DFT results

r2SCANh gives monoclinic SnZrGe2Si2N8 (space group No. 6) (+1.5% isotropic strain within the (010) plane) a calculated electronic band gap of 2.73 eV.
HSEsol gives K2SiO3 (space group C2/c) a calculated electronic band gap of 4.23 eV.
SCAN predicts that monoclinic lanthanum silver tungsten oxide LaAgW2O8 (space group No. 12) has a calculated electronic band gap of 3.02 eV.
When SrSnO3 (Pnma) is measured, the optical gap is 4.1 eV (roughly, an indirect gap, at an unstated temperature). DFT (PBE) predicts that cubic SrSnO3 (space group Pm-3m) has a calculated electronic band gap of 1.01 eV.
r2SCAN+D4 predicts that hexagonal AlB5N6 (space group No. 189) (at a pressure of 1 GPa) has a calculated electronic band gap of 4.45 eV.
DFT (PBE) gives tetragonal intermetallic RuFe2Ni (space group No. 123) (at a pressure of 20 GPa) a calculated electronic band gap of 0.00 eV.
WC predicts that rhombohedral sodium tin tungsten oxide Na2SnWO6 (space group No. 148) has a calculated electronic band gap of 2.86 eV.
HSE06@PBE predicts that trigonal magnesium cadmium sulfide MgCd2S3 (space group No. 156) (in the unit cell of MgZn2S3) has a calculated electronic band gap of 2.98 eV.
DFT (PBEsol) predicts that Sr3VMnO8 (space group R3m) (+3% biaxial strain in the (0001) plane, other dimensions held) has a calculated electronic band gap of 1.08 eV.
PBE+D3(BJ) gives trigonal GaB3N3P (space group No. 156) (in the unit cell of AlB3N3P) a calculated electronic band gap of 0.35 eV.
HSE06 hybrid DFT gives InAl2BN4 (space group P3m1) a calculated electronic band gap of 2.14 eV.
PBE+rVV10L predicts that orthorhombic NiGe (space group No. 62) (uniaxial strain ε = -1.5% along [001]) has a calculated electronic band gap of 0.00 eV.
DFT (PBEsol) predicts that trigonal indium gallium aluminum antimonide InGaAlSb3 (space group No. 156) ((0001) in-plane biaxial strain of +1.5%, no out-of-plane cell relaxation) has a calculated electronic band gap of 0.00 eV.
In experiments on GeS0.25Se0.75 (alloy, Pnma), the band gap is 1.27 eV (nanostructure, diffuse reflectance). revTPSS gives tetragonal Ge4SSe3 (space group No. 123) a calculated electronic band gap of 0.00 eV.
DFT-LDA gives orthorhombic intermetallic Ru4IrCu3Al6 (space group No. 38) a calculated electronic band gap of 0.00 eV.
r2SCAN meta-GGA gives Ba2RuSnO6 (space group P4/mmm) (+1% biaxial strain in the (001) plane) a calculated electronic band gap of 0.00 eV.